Computed values

Calculations on trigonal ZrTi₂N₃ (P3̄m1) (ε_biax = +3% in the (0001) plane) with DFT-PBEsol yield a mean atomic volume of 10.5 A^3/atom. Calculations on monoclinic Sn₃GeSi₂N₈ (Pm) (+0.75% [010] uniaxial strain) with HSE06@PBE yield a calculated bandgap of 2.28 eV. Calculations on a two-dimensional crystal of Sn₂Pt₂S₄Te₃Se (uniaxially strained by +3% along a shortest lattice vector) with DFT-PBEsol yield a lateral strain ε_lat (in-plane) of -0.710 %. Calculations on HfTiN2 (C2/m) with PW91 yield a density of states within about 0.2 eV of the Fermi energy of 0.403 states/eV per atom. With CHGNet 0.3.0 (machine-learned potential), we obtain for orthorhombic WMo (Cmme) a mean atomic volume of 16.1 A^3/atom. With DFT-PBEsol, we obtain for monoclinic Nb₂Se₅ (C2/m) a crystal density of 4.917 g/cc, an average nearest-neighbor distance of 2.413 angstrom, an a-axis length of 15.11 angstrom, a b-axis lattice constant of 5.015 angstrom, a length of lattice vector c of 5.179 angstrom and a conventional unit cell angle β of 91.15 deg. Calculations on monoclinic TiRuNi₂Si₈ (P2/m) (at 2 gigapascals) with revTPSS yield a density of states within about 0.4 eV of the Fermi energy of 0.307 states/eV per atom. With DFT-HSE06, we obtain for orthorhombic InAlAsSb (Pmm2) (ε_biax = +0.5% in the (001) plane) a calculated bandgap of 0.59 eV. Calculations on hexagonal K₂Hg₂BiSb (P6̄m2) with DFT-PBE yield a formation energy per atom of -0.33 eV per atom. With DFT-HSE06, we obtain for a two-dimensional crystal of TiSn₂S₃Se₃ (uniaxially strained by +1% along a shortest lattice vector) (remark: doubtful) an E_vac − E_VBM of 6.62 eV. With DFT-PBEsol, we obtain for rhombohedral SnGe₃ (R3m) (-2% [0001] uniaxial strain) an a-axis length of 4.191 angstrom, a length of lattice vector c of 20.08 angstrom, a crystal density of 5.488 g/cc, an average nearest-neighbor distance of 2.497 angstrom, a shortest center-to-vertex distance in the Sn coordination polyhedron of 2.587 angstrom and a longest Sn bond length in the first coordination shell of 2.618 angstrom. Calculations on tetragonal InGaY₂N₄ (P4̄2m) (ε_biax = -0.75% in the (100) plane) with DFT-PBE yield an E_strain of 0.634 meV atom⁻¹ and a half-trace of the in-plane stress tensor (compression negative) of -0.829 GPa. Calculations on trigonal MgCdPI (P3m1) with GW (G0W0 from PBE) yield a calculated bandgap of 1.13 eV. With PET-OMAD-S (machine-learned potential), we obtain for orthorhombic titanium monosilicide (Cmmm) (ε_biax = -1.5% in the (001) plane) an E_strain of 5.011 meV atom⁻¹ and a half-trace of the in-plane stress tensor (compression negative) of -3.827 GPa. With DFT-PBE, we obtain for LiZnC12 (P6/mmm) (+0.8% biaxial strain in the (11-20) plane) a density of states within about 0.4 eV of the Fermi energy of 0.134 states/eV per atom, an E_strain of 1.551 meV atom⁻¹ and a half-trace of the in-plane stress tensor (compression negative) of 2.260 GPa. With DFT-PBEsol, we obtain for zinc blende beryllium selenide (F4̄3m) (-1% [110] uniaxial strain) a lowest zone-centre optic mode frequency (negative when imaginary) of 509.6 cm⁻¹, an orientationally averaged electronic relative permittivity εr,∞ of 6.129 and a direction-averaged n(0) of 2.476. Measurements on unstrained BeSe (F-43m) find an electronic permittivity of 6.1. Calculations on rock salt strontium selenide (Fm3̄m) (at 4 gigapascals) with DFT-r2SCAN yield a melting temperature Tm of 3152 K. When SrSe (Fm-3m) at ambient pressure is measured, the melting point is 1873 K (phase diagram). With DFT-PBE, we obtain for orthorhombic MgZnO₂ (Pmn2₁) (+1% [010] uniaxial strain) a mean atomic volume of 12.8 A^3/atom. Calculations on AuBe5-type HfNi₅ with r2SCAN+rVV10 yield a formation energy per atom of -0.31 eV per atom. With DFT-PBE, we obtain for orthorhombic NaLaZr₂O₆ (Pmma) ((010)-plane biaxial strain: +3.6%, cell clamped out of plane) a calculated bandgap of 3.39 eV. Calculations on orthorhombic Ba₃NiAgHg₉ (Pmm2) with DFT-PBE yield a formation energy per atom of -0.31 eV per atom. Calculations on hexagonal SiGe (P6̄m2) (ε_biax = -1.5% in the (101̄0) plane) with Tersoff (force field) yield a lowest zone-centre optic mode frequency (negative when imaginary) of 122.4 cm⁻¹. Calculations on Mg2Ti3O8 (P63mc) (-1.5% uniaxial strain along [0001]) with SevenNet-l3i5 (machine-learned potential) yield an E_strain of 1.092 meV atom⁻¹ and a σ (uniaxial, tension positive) of -2.068 GPa. Calculations on a sheet of Hf2Zr3S10 (-2.4% biaxial strain in its plane) with DFT-r2SCAN yield a calculated min. direct gap of 1.308 eV. Calculations on trigonal MoWN₂ (P3̄m1) with PW91 yield a density of states within about 0.2 eV of the Fermi energy of 0.451 states/eV per atom and a mean Fermi speed of 7.180 10⁵ m/s. With DFT-PBEsol, we obtain for orthorhombic Cu₃Ni₃In₂Sb₂ (Pmm2) a calculated bandgap of 0.00 eV. Calculations on monoclinic ZrTi₃Ge₄Si₄ (C2) (-1% [001] uniaxial strain) with DFT-PBEsol yield a mean atomic volume of 15.2 A^3/atom. Calculations on tetragonal TaNiSi₂ (I4/mmm) with PET-OMat-S (machine-learned potential) yield a lowest zone-centre optic mode frequency (negative when imaginary) of -140.8 cm⁻¹. Calculations on Au (Fm-3m) with DFT-PBE yield a mean atomic volume of 18.2 A^3/atom. In experiments on it, the volume is 16.96 Å³/atom (diffraction). With DFT-HSE06, we obtain for orthorhombic RbTlTe (Pnma) a calculated min. direct gap of 1.978 eV. With DFT-r2SCAN, we obtain for trigonal InGaPAs (P3m1) a mean atomic volume of 24.2 A^3/atom. With optB86b-vdW, we obtain for rhombohedral TiW₂Si₂C₅ (R3m) (remark: doubtful: it includes the strain energy of another functional's geometry) a formation energy per atom of 0.11 eV per atom.